Calculated properties

Q: What does HSE06@PBE give for TaNbO5 in Pm?
A: The calculated minimum vertical band gap is 4.222 eV.

Task: estimate the B3LYP result for cubic SrTiO₃ in Pm3̄m.
Answer: calculated minimum vertical band gap 3.914 eV
Measurements on it find a smallest direct gap of 3.75 eV (cubic perovskite, Γ-Γ).

Q: What does HSE06 hybrid DFT give for rutile GeO2 in P42/mnm (+0.5% biaxial strain in the (001) plane)?
A: The calculated minimum vertical band gap is 3.128 eV.
In experiments on unstrained GeO2 (rutile, P42/mnm), the band gap is 4.68 eV.

Q: What does HSE06@PBE give for In2Ga2SSe3 in P3m1 (-1.5% biaxial strain in the (0001) plane)?
A: The calculated minimum vertical band gap is 1.447 eV.

Task: estimate the HSE06@PBE result for α-NaS (under biaxial strain of +1% in the (0001) plane).
Answer: calculated minimum vertical band gap 2.825 eV

Task: estimate the WC result for GaAlSb₂ in P3m1 (-4.5% biaxial (112̄0) strain at constant perpendicular cell length) (remark: doubtful: the gap is so narrow that the bands may be crossed or inverted).
Answer: calculated minimum vertical band gap 0.062 eV

Q: What does PBE0@PBE give for Ga₄P₂SbAs in Cm (under biaxial strain of +2.4% in the (001) plane)?
A: The calculated minimum vertical band gap is 1.412 eV.

Task: estimate the TPSS result for Na₇LiB₄O₁₀ in P1 (+2% biaxial (001) strain at constant perpendicular cell length).
Answer: calculated minimum vertical band gap 3.952 eV

Q: What does DFT (PBEsol) give for a sheet of InS (+6% biaxial strain in its plane)?
A: The calculated minimum vertical band gap is 1.049 eV.

Q: What does vdW-DF-C09 give for Ga5YN6 in Cm?
A: The calculated minimum vertical band gap is 1.710 eV.

Task: estimate the HSE06@PBE result for In₄Se₃S in P3m1 (under biaxial strain of -1.5% in the (0001) plane).
Answer: calculated minimum vertical band gap 1.398 eV

Q: What does DFT (PBE) give for YLiOS in P3m1?
A: The calculated minimum vertical band gap is 2.625 eV.

Q: What does HSE06@PBE give for LiSi₂N₃ in Cmc2₁?
A: The calculated minimum vertical band gap is 7.124 eV.

Q: What does HSE06 hybrid DFT give for LaYO3 in P3m1?
A: The calculated minimum vertical band gap is 5.999 eV.

Task: estimate the rev-vdW-DF2 result for HfS₂ in P6₃mc.
Answer: calculated minimum vertical band gap 1.923 eV

Task: estimate the DFT (PBEsol) result for SnO2 in Pbcn (on the lattice of TiO2).
Answer: calculated minimum vertical band gap 2.744 eV
In the lab, SnO2 (Pbcn) shows a band gap of 3.74 eV (film, optical transmission).

Task: estimate the DFT-LDA result for Y₂Al₃B₃N₈ in Pm.
Answer: calculated minimum vertical band gap 1.321 eV

Q: What does DFT (PBEsol) give for SnSi₃O₈ in Cmmm?
A: The calculated minimum vertical band gap is 3.370 eV.

Task: estimate the GFN1-xTB (tight binding) result for GaB₄P₅ in Cm (under biaxial strain of +2.4% in the (001) plane).
Answer: calculated minimum vertical band gap 0.939 eV

Q: What does DFT-LDA give for h-BN (under biaxial strain of +3% in the (0001) plane)?
A: The calculated minimum vertical band gap is 3.164 eV.
Measurements on BN (hexagonal (layered), P63/mmc) find a smallest direct gap of 6.42 eV (film, 300 K, photocurrent excitation spectroscopy).

Q: What does HSE06@PBE give for Ga₃InN₄ in P3m1?
A: The calculated minimum vertical band gap is 1.815 eV.
When Ga3InN4 (alloy, P63mc) is measured, the band gap is 2.55 eV (film, 105 nm, 295 K, optical transmission).

Task: estimate the PW91 result for In₃AlP₂As₂ in Cm (under biaxial strain of +1% in the (001) plane).
Answer: calculated minimum vertical band gap 0.538 eV

Task: estimate the r2SCAN meta-GGA result for Ge₂ZrTiO₆ in R3m.
Answer: calculated minimum vertical band gap 2.882 eV

Q: What does DFT (PBEsol) give for Al₃InN₄ in Pm3̄m?
A: The calculated minimum vertical band gap is 3.262 eV.